First-principles data

r2SCAN meta-GGA run on LiNi5Sn3 (space group P63/mcm), (10-10) slab finished: r²SCAN adsorption energy E_ads of molecularly adsorbed CO2 = -1.42 eV
r2SCAN meta-GGA run on Ti19GeS36 (space group P-3m1) finished: shear elastic modulus = 30 GPa, Young's modulus (Y) = 72 GPa
r2SCAN+D4 run on Bi8Se (space group P-3m1), (0001) slab (remark: perhaps lowered by a distortion) finished: γ_surf = 0.3 J/m²
r2SCAN meta-GGA run on K3Fe2Co10As36 (space group P-3) finished: ΔE_f = -0.3 eV/atom
r2SCAN+U run on K16CoMo7O32 (space group Pm) finished: average volume per atom = 18 Å3/atom
a Pourbaix diagram (r2SCAN, with tabulated energies of ions and oxides) run on HfSiO4 (space group I41/amd), pH: 7 finished: thermodynamic driving force for aqueous decomposition at pH 7 and a potential of 1.23 V = 0.00 eV/atom, dissolved plus gaseous atom fraction on an O- and H-free basis (pH = 7, E = 1.23 V) = 0.00 %, volume ratio of oxygen-containing solid products to the parent phase at pH 7 and 1.23 V = 0.0
r2SCANh run on Mg15PtHf16N32 (space group P-4m2) finished: ΔE_f = -1.6 eV/atom
r2SCAN meta-GGA run on CsLaTe2 (space group R-3m) finished: ΔE_f = -1.8 eV/atom
HSE06 with spin-orbit coupling where it matters, averaged at 300 K, over all directions run on BeB12N2 (space group R-3m) finished: direction-averaged hole mass from HSE06 = 0.53 m₀
r2SCAN+U ΔSCF, scaled to measurement run on LiSrGaN2 (space group C2/m) finished: est. first 4f-to-5d transition energy of Ce(III) in absorption = 2.31 eV
r2SCAN meta-GGA run on Aurivillius-phase Bi2W2O9 (space group Pbcn), (211) slab finished: γ_surf = 0.7 J/m²
r2SCAN meta-GGA run on ScB2C2 (space group Pbam), rich: C finished: γ of the most easily formed face in its most favorable termination at the carbon-rich extreme = 1.79 J/m²
r2SCAN meta-GGA run on Cs2Cu6S5 (space group I4/mmm), (105) slab (remark: perhaps lowered by a distortion) finished: γ_surf = 0.3 J/m²
r2SCAN meta-GGA run on KLiMn2As2 (space group P4/nmm) finished: Wulff-shape surface energy Σγ_hkl A_hkl/ΣA_hkl = 0.28 J/m², area fraction of the dominant facet family in the Wulff shape = 75 %, flatness of the Wulff construction = 5.31, crystal elongation from the Wulff construction = 1, equilibrium crystal shape (ECS) sphericity Ψ = 0.59, nanoparticle formation energy (size 5 nm) = -0.623 eV/atom
the study of a defect (r2SCAN+rVV10, against HSE06's band edges) run on Lu2O2Se (space group P63/mmc), N on O's site finished: ΔH_f of the defect at E_F = E_VBM + E_g/2 in its most favorable growth limit = 0.24 eV
HSE06 hybrid DFT run on NaGdI4 (space group P2/m) finished: magnetic moment per atom = 0.0 μ_B/atom
r2SCAN meta-GGA run on NbPd (space group P4/mmm) finished: average volume per atom = 16 Å3/atom
HSE06 with spin-orbit coupling where it matters, averaged at 300 K, over all directions run on Mg2CdZn2S5 (space group Pm), carriers: holes finished: direction-averaged hole mass from HSE06 = 0.70 m₀
r2SCANh run on Sc2Zr3Ir3Cu2Sn2Sb3 (space group Imm2) finished: computed minimum direct band gap = 1.06 eV, calculated density = 9.00 g cm⁻³
r2SCAN meta-GGA run on Ag2MgGeO4 (space group Pc) finished: average volume per atom = 14 Å3/atom
r2SCAN meta-GGA run on CaGd3Tb4N8 (space group I4/mmm) finished: ΔE_f = -1.7 eV/atom
r2SCAN+rVV10 run on Ga4Al2SbAs5 (space group P3m1) finished: calculated density = 4.87 g cm⁻³, decomposition energy ΔE_d (compound minus competing phases) = 38 meV atom⁻¹, cohesive energy = 3.56 eV/atom
r2SCAN meta-GGA run on Er2Rh9B6 (space group P6/mmm) finished: surface energy for the energetically favored orientation and termination = 1.83 J/m², Φ (lowest-energy face, lowest-energy termination) = 5.25 eV, Rh fraction of the lowest-energy surface in top view = 61 %
derived from HSE06, and from the study of self-trapping (r2SCAN, with the carrier's self-interaction removed), with any spin-orbit correction run on Zn2NHF2 (space group Cc) finished: computed E_g (incl. any SOC shift) − STH level depth = 2.11 eV